Calculated properties

Crystal  Symmetry  Case  Theory  Calculated band gap [eV]  observed
B20 RuSi  -  -  WC  0.22  band gap 0.31 eV (activated resistivity)
Hg6Si2O7  C2/m  -2% isotropic strain within the (010) plane  HSE06@PBE  2.32  -
TaMo3  Pm-3m  -  r2SCAN meta-GGA  0.00  -
K2Pb2PSb  P3m1  -  rev-vdW-DF2  0.41  -
InAl7N8  P4/mmm  -  HSE06@PBE  3.59  -
Sc2AlGaO6  R3  +3.6% (0001) biaxial strain, out-of-plane dimension fixed  HSE06 hybrid DFT  5.18  -
MgZnO2  R3m  +3% biaxial strain in the (0001) plane  HSE06@PBE  3.21  Mg0.5Zn0.5O (alloy): band gap 4.5 eV (film)
NaYAsBr  R3m  -2% biaxial strain in the (0001) plane  HSE06 hybrid DFT  2.51  -
LaAl2B  P6222  -  DFT-LDA  0.00  -
ScMn4Al8  I4/mmm  -  r2SCAN meta-GGA  0.00  -
AgSbSeTe  P3m1  -2% isotropic strain within the (0001) plane  HSE06@PBE  0.61  -
InAuS3  Cc  +0.75% isotropic strain within the (001) plane  DFT (PBEsol)  1.17  -